Simulation summary

tetragonal InGaTe5 (indium gallium telluride) [I-4] was studied in HSE06@PBE, where its calculated band gap Eg equals 1.40 eV. orthorhombic SSeZn2 (100) [Pmn2_1] (3.9 Å film) was studied in PBE+U, where its calculated band gap Eg equals 3.14 eV. orthorhombic Mg3S2Se2Zn [Cmmm] was studied in HSE06@PBE, where its calculated band gap Eg equals 2.07 eV. Within DFT-HSE06, a 2D sheet of tetradymite-type Sb2SeTe2 (2 layers) is found to have a calculated band gap Eg of 0.60 eV. In experiments on bulk Sb2SeTe2 (R-3m), the band gap is 0.34 eV (296 K, optical transmission). The (10-10) surface of wurtzite AlN [P63mc] (8.1 Å film) was studied in HSE06@PBE, where its calculated band gap Eg equals 3.83 eV. In the lab, bulk AlN (2H, P63mc) shows a band gap of 6.2 eV (direct). Within PBE+D3(BJ), tetragonal BaF4Sn is found to have a calculated band gap Eg of 3.51 eV. Within DFT (LDA), a sheet of FeNiI2Br2 is found to have a calculated band gap Eg of 0.00 eV. Within GW (G0W0@PBEsol), rhombohedral AlGaF6 (aluminum gallium fluoride) [R-3] is found to have a calculated band gap Eg of 10.21 eV. Within DFT-HSE06, monoclinic Cd2Hg3S3Te3Zn (010) [Cm] (6.5 Å film) is found to have a calculated band gap Eg of 1.80 eV. The (010) surface of In5P2AsSb2 [Cm] (8.7 Å film) was studied in HSE03, where its calculated band gap Eg equals 1.43 eV. Within r2SCAN+rVV10, a 2D sheet of orthorhombic SSeW [Imm2] (2 layers) is found to have a calculated band gap Eg of 1.38 eV. When SSeW (P3m1) is measured, the optical gap is 1.84 eV (film, 1 layer, photoluminescence band centre). Within DFT-PBEsol, a (10-10) thin film of intermetallic SnCu (about 7 Å thick, with Al for the outermost Sn) is found to have a calculated band gap Eg of 0.00 eV. A 2D sheet of trigonal GeSe8Sn3 [P-3m1] (1 layer) was studied in r2SCAN+rVV10, where its calculated band gap Eg equals 0.63 eV. Within HSE06@PBE, the (100) surface of orthorhombic CsRbO2 (cesium rubidium oxide) [Imm2] (4.2 Å film) is found to have a calculated band gap Eg of 2.37 eV. Within DFT-PBE, rhombohedral CdCl2 (cadmium chloride) [R-3m] is found to have a calculated band gap Eg of 3.42 eV. Experimentally, it has a band gap of 6.4 eV (single crystal, near-normal-incidence reflectance). Within HSE06@PBE, the (100) surface of HfO2 [P42/nmc] (10.8 Å film) is found to have a calculated band gap Eg of 5.52 eV. Measurements on bulk HfO2 (amorphous) find a band gap of 5.7 eV (electron energy loss spectroscopy).